According to DFT (r2SCAN), orthorhombic C3Co2MnSc3 (Cccm, #66) has an E_f of -0.4 eV/atom. At the r2SCAN+rVV10 level, tetragonal Br3CuRb (I4/mcm, #140) shows a net magnetic moment μ of 0.0 μB per atom. At the hybrid DFT (HSE06) level, monoclinic AgF4Na (C2/m, #12) shows a calculated smallest direct gap of 3.48 eV. As measured, CoO6V2 (P-1) has a saturation moment per atom of 0.3222 μB (powder, in a saturating field, 2 K, magnetisation isotherm). According to DFT (r2SCAN), tetragonal CoO6V2 (I4/mmm, #139) has a net magnetic moment μ of 0.0 μB per atom.